DFT results

Crystal & Space group & System & Method & Remark & Result & expt. \\
\hline
SnSb2Se2Te2 & R3m & sheet, 1 layer & HSE06 & - & calculated minimum direct band gap 0.696 eV & - \\
Mn2HfTiO6 & R3 & Bi substituting for Hf, 1 in 4 & LDA & - & unit-cell parameter a 5.145 Å; c-axis length 13.98 Å; average nearest-neighbor distance at the 6-coordinate dopant site 2.308 Å; ΔV_atom/V_atom 0.923 % & - \\
CsMn2P2 & I4/mmm & - & PET-OMat-S (machine-learned potential) & - & atomic volume 21.7 Å³/atom & volume = 23.87 Å³/atom (diffraction) \\
CaAl2Si2 & P-3m1 & (11-20) face, 8.3 Å thick film & LDA & doubtful: it includes the strain energy of another functional's geometry & E_surf 1.03 J m-2 & - \\
In2BiTe3 & - & thin (10-10)-oriented layer, slab thickness ca. 8 Å, Miller indices {211} in the underlying cubic lattice, Y substitution at the outermost In positions & PBEsol & - & mean nearest-neighbor separation 2.971 Å; geometric thickness (center to center of the outermost atoms) 6.266 Å; minimum distance d_min from a substitution site to any atom in the rest of the slab 2.905 Å & - \\
CsKAgBiI2Br4 & I-4m2 & - & PET-OMAD-S (machine-learned potential) & doubtful: the cell and its end members may not have kept one structure & excess enthalpy over a mechanical mixture of F-43m CsKAgBiBr6 and F-43m CsKAgBiI6 3.954 meV/atom & - \\
SnPb2SiGe4 & Amm2 & - & LDA & - & mean density of states in a window of roughly ±0.4 eV centred on EF 0.154 states/eV per atom & - \\
NbPO5 & P4/nmm & - & WC & - & me* 1.82 m₀ & - \\
Ti4Si3Ge & P2/m & neutral Ti vacancy (site 1 of 2), 32-atom cell & PBE & - & mean density of states in a window of roughly ±0.4 eV centred on EF 0.629 states/eV per atom & - \\
SnSiGe2 & Cm & - & PBEsol & - & mean bond length at the Si site for 4-fold coordination 2.475 Å; mean bond length at the Ge site for 4-fold coordination 2.515 Å & - \\
CoPt2NiAl4 & Amm2 & at a (001) biaxial strain of +1.5%, indices referred to the ordered structure's axes & PBE & - & mean density of states in a window of roughly ±0.4 eV centred on EF 0.494 states/eV per atom & - \\
GaAl3N4 & Cm & - & PBE & - & unit-cell parameter a 11.53 Å; b-axis length 3.150 Å; c-axis length 10.91 Å; crystallographic density Dx 3.932 g/cm³; mean nearest-neighbor separation 1.909 Å; β (conventional cell) 118.2 deg & - \\